## ordered Sc₀.₅Ga₀.₅N in P3m1, #156, +2% equibiaxial strain in (112̄0)
PBE results
calculated lowest direct bandgap: 1.946 eV

## zirconium orthosilicate (ZrSiO₄) in C2/m, #12
LDA results
calculated lowest direct bandgap: 4.306 eV

## magnesium metagermanate (MgGeO₃) in I4/mcm, #140, P = 10 GPa
HSE06@PBE results
calculated lowest direct bandgap: 4.457 eV
measured: MgGeO3 (Pbca) at ambient pressure: optical gap 5.68 eV (polycrystal, 295 K, diffuse reflectance)

## Mg₂H₂SiO₅ in Imm2, #44
PBE+D3(BJ) results
calculated lowest direct bandgap: 4.756 eV

## SnGeSSe in Pm, #6
HSE06@PBE results
calculated lowest direct bandgap: 1.257 eV

## ordered W₀.₇₅Mo₀.₂₅O₃ in I4mm, #107, +1% equibiaxial strain in (001)
HSE06@PBE results
calculated lowest direct bandgap: 1.978 eV

## t-hafnium dioxide, +1.5% equibiaxial strain in (001)
PBEsol results
calculated lowest direct bandgap: 4.377 eV
measured: unstrained HfO2 (monoclinic, P21/c): smallest direct gap 5.61 eV (powder, 300 K, diffuse reflectance)

## NaLiCu₂Se₂ in P4mm, #99
MS2 results
calculated lowest direct bandgap: 0.625 eV